Calculated properties

AlCo3 (I4/mmm) was studied in rev-vdW-DF2, where its magnetic moment per atom equals 1.0 Bohr magnetons per atom.
AlGa2PtLa (Imm2) was studied in SevenNet-l3i5 (machine-learned potential), where its mean atomic volume equals 20 Å3/atom.
PtRh2Ir (I-4m2) was studied in RPA@r2SCAN, where its formation energy equals 0.0 eV per atom.
VLa2AsO8 (I-4m2) was studied in mBJ, where its effective mass of electrons equals 3.36 m_e.
ZnRu2V (P4/mmm) (ε_[110] = -0.5%, uniaxial) was studied in r²SCAN, where its a equals 2.982 Å, its unit-cell parameter c equals 5.974 Å, its crystallographic density D_x equals 9.958 g cm⁻³, its mean nearest-neighbour distance equals 2.565 Å, its shortest Zn nearest-neighbour distance equals 2.607 Å and its first-shell Zn bond distance (max.) equals 2.617 Å.
Within GGA-PBEsol, ordered MgSe0.5Te0.5 (P4/mmm) (shear strain of +1.12% between the [100] and [001] directions) (remark: without LO-TO splitting) is found to have a highest Γ-point phonon frequency of 247 cm-1.
MnFe2ZnN (P4/mmm) was studied in LDA, where its magnetic moment per atom equals 0.8 Bohr magnetons per atom.
Within GGA-PBEsol, 8H-SiC (ε_[1-100] = -3%, uniaxial) is found to have a ΔE vs. the undeformed cell of 13.73 meV/atom and a uniaxial stress (tension positive) of -14.21 GPa.
ordered Mo0.75W0.25O3 (P1) was studied in BEEF-vdW, where its formation energy equals -2.0 eV per atom.
Zr2InAl (P4/mmm) (+1% biaxial strain in the (100) plane, other dimensions held) was studied in LDA, where its lowest q = 0 optical phonon frequency ν_opt (minus sign if imaginary) equals 99.77 cm-1.
ZnCd2Be2Te5 (R3m) was studied in HSE06, where its computed bandgap equals 2.2 eV.
Within GGA-PBEsol, Cd5ZnNi4Pd2 (I4/mmm) (under 6 GPa pressure) is found to have a mean atomic volume of 14 Å3/atom.
Within HSE06, B3 BeTe is found to have a computed bandgap of 2.7 eV. Experiment gives BeTe (F-43m) a band gap of 2.8 eV.
Within HSE06+D3, bismuthinite (Bi2S3) is found to have a mean atomic volume of 25 Å3/atom. In the lab, it shows a volume of 25.35 Å³/atom (diffraction).
Cu3AsS4 (P-43m) ((111)-plane biaxial strain: +3%, cell clamped out of plane) was studied in mBEEF, where its average DOS within approximately ±0.2 eV of the Fermi level equals 0.410 states/eV per atom, its ΔE vs. the undeformed cell equals 16.38 meV/atom and its avg. in-plane stress (+ = tension) equals 5.414 GPa.
Within r²SCAN, ordered In0.75Ga0.25P (P3m1) is found to have a mean atomic volume of 24 Å3/atom.
W4TaAl (Cmmm) was studied in WC, where its average DOS within approximately ±0.2 eV of the Fermi level equals 0.874 states/eV per atom.
Within r2SCAN+D3(BJ), AcOH (R-3m) is found to have a lowest q = 0 optical phonon frequency ν_opt (minus sign if imaginary) of 76.89 cm-1, an ε_∞ (isotropic average) of 4.087, a long-wavelength refractive index n_∞ averaged over polarisation directions of 2.022 and a signed birefringence (n_ε − n_ω) of -0.004.
Within LDA, Na3Ag3Sb2 (R-3m) is found to have a computed bandgap of 0.3 eV.
Co3TaTi4 (P4/mmm) (ε_[110] = +1.6%, uniaxial) was studied in HSE06, where its computed bandgap equals 0.0 eV.
AlMg2Hg3Y3La3 (Imm2) was studied in GGA-PBEsol, where its incompressibility equals 54 GPa.
Within PBEsol+D3(BJ), Hg4Br5ClI2 (Fmm2) (remark: doubtful: it includes the strain energy of another functional's geometry) is found to have a mixing enthalpy with respect to Pmm2 Hg2Br3I and Pmm2 Hg2Cl3I of 1.029 meV/atom.
Within MACE-MPA-0 (machine-learned potential), ZnCd2MgO4 (R3m) is found to have a lowest q = 0 optical phonon frequency ν_opt (minus sign if imaginary) of 33.65 cm-1.
Within r²SCAN, Mg2ScTaO6 (R3) is found to have an a of 5.201 Å, a unit-cell parameter c of 14.05 Å, a crystallographic density D_x of 5.608 g cm⁻³, a mean nearest-neighbour distance of 1.993 Å, a shortest Ta nearest-neighbour distance of 1.935 Å and a first-shell Ta bond distance (max.) of 2.065 Å.